DFT results

Calculations on hexagonal YMn₆Sn₆ (Y166) [P6/mmm, hexagonal] with DFT (r2SCAN) yield a volume per atom of 20 Å3/atom.
With DFT (r2SCAN), we obtain for rhombohedral barium chromium ruthenium oxide (Ba₂CrRuO₆) [R3̄m, rhombohedral] a total magnetic moment per atom of 0.0 μ_B/atom.
With DFT (r2SCAN), we obtain for tetragonal ordered Mg₀.₇₅Zn₀.₂₅Pt [P4/mmm, tetragonal] a heat of formation of -0.8 eV per atom.
Calculations on cubic perovskite potassium tantalum oxide with r2SCANh yield a heat of formation of -2.9 eV per atom. As measured, it has a formation enthalpy of -2.919 eV/atom (perovskite, powder, calorimetry).
Calculations on triclinic Cu₅O₂(SeO₃)₂Cl₂ [P1̄, triclinic] with r2SCAN+rVV10 yield a calculated band gap E_g of 1.1 eV.
Calculations on rhombohedral lithium barium phosphide (LiBaP₇) [R3m, rhombohedral] with DD-r2SCANH with spin-orbit coupling yield a calculated band gap E_g of 2.6 eV.
With G0W0@r2SCAN, we obtain for monoclinic Ti₂N₂BrCl [Pc, monoclinic] a calculated minimum direct gap minus fundamental gap from G0W0, excluding exciton binding of 0.06 eV.
With DFT (r2SCAN), we obtain for tetragonal ytterbium zinc fluoride (YbZnF₄) [I4₁/a, tetragonal] a density of 6.59 g/cc, a formation energy ΔE_cp relative to the most competing phases of 80 meV per atom and an energy of cohesion of 4.48 eV per atom.
With DFT (r2SCAN), we obtain for monoclinic potassium nickel oxide (K₄Ni₃O₆) [C2/m, monoclinic] a density of 3.37 g/cc, a formation energy ΔE_cp relative to the most competing phases of -15 meV per atom, an energy of cohesion of 4.04 eV per atom and a density of states at the Fermi energy of 0.34 per eV per atom.
Calculations on rhombohedral potassium tantalum niobium oxide (K₄Ta₃NbO₁₂) [R3̄m, rhombohedral] with hybrid DFT (HSE06) yield a calculated minimum direct band gap of 5.10 eV.
With hybrid DFT (HSE06), we obtain for rhombohedral Pb₂ScSbO₆ (lead scandium antimonate) [R3, rhombohedral] a calculated minimum direct band gap of 4.09 eV.
Calculations on orthorhombic PbTa₂O₆ (lead metatantalate) [Amm2, orthorhombic] with DFT (r2SCAN) yield a volume per atom of 14 Å3/atom.
Calculations on monoclinic Lu₄(CN₂)₃Cl₆ [C2, monoclinic] with DFT (PBE) yield a calculated band gap E_g of 4.4 eV.
Calculations on CdCl2-type cadmium dibromide with r2SCAN+D4 yield a volume per atom of 29 Å3/atom.
With r2SCAN+U, we obtain for tetragonal nickel vanadium fluoride (NiVF₄) [I4̄m2, tetragonal] a density of 3.97 g/cc and a formation energy ΔE_cp relative to the most competing phases of 134 meV per atom.
Calculations on monoclinic KHPOF₅ [P2₁, monoclinic] with r2SCAN+rVV10 yield a heat of formation of -2.6 eV per atom.
With r2SCANh, we obtain for orthorhombic LiCoPO₄ (lithium cobalt(II) phosphate) [Cmcm, orthorhombic] a calculated minimum direct band gap of 3.39 eV and a density of 3.93 g/cc. As measured, LiCoPO4 (Pnma) has an optical gap of 4.6 eV (powder, main absorption edge in diffuse reflectance).
With r2SCAN linear response, Monte Carlo, we obtain for tetragonal rubidium nickel palladium fluoride (Rb₂NiPdF₆) [P4/mmm, tetragonal] a Néel temperature from linear-response theory of 506 K.
With DFT (r2SCAN), we obtain for LaRhTe [P3m1] a total magnetic moment per atom of 0.0 μ_B/atom.
Calculations on tetragonal PbF₄ (lead(IV) fluoride) [I4/mmm, tetragonal] with DFT (r2SCAN) yield a heat of formation of -2.0 eV per atom. In the lab, PbF4 (I4/mmm) shows a formation enthalpy of -930 kJ/mol (298 K).
With DFT (r2SCAN), we obtain for zircon-type hafnium(IV) silicate a density of 6.97 g/cc, a formation energy ΔE_cp relative to the most competing phases of -41 meV per atom and an energy of cohesion of 7.19 eV per atom. Measurements on it find a density of 6.97 g/cm³ (zircon type (hafnon), synthetic).
Calculations on rhombohedral AgTaO₃ (silver tantalate) [R3̄c, rhombohedral] with hybrid DFT (HSE06) yield a calculated minimum direct band gap of 3.51 eV.
Calculations on tetragonal copper beryllium sulfide (CuBeS₂) [P4̄m2, tetragonal] with r2SCAN+rVV10 yield a density of 3.63 g/cc, an energy of cohesion of 4.27 eV per atom and a density of states at the Fermi energy of 0.394 per eV per atom.
With DFT (PBE), we obtain for rhombohedral ZnZr(BO₃)₂ [R3̄, rhombohedral] a heat of formation of -2.5 eV per atom.